ilmenite-type silver metaantimonate
functional: DFT (PBEsol)
cell volume per atom: 13.6 Å³/atom
measured: AgSbO3 (Fd-3m): volume = 13.44 Å³/atom (298 K, diffraction)

HfTiVTe6 (P3m1)
functional: DFT (LDA)
net magnetic moment μ: 0.10 μB per atom

AlVO4 (aluminum orthovanadate) (No. 119)
functional: PW91
cell volume per atom: 10.4 Å³/atom

KCuZrS3 (No. 63)
functional: PET-OMat-S (machine-learned potential)
cell volume per atom: 22.0 Å³/atom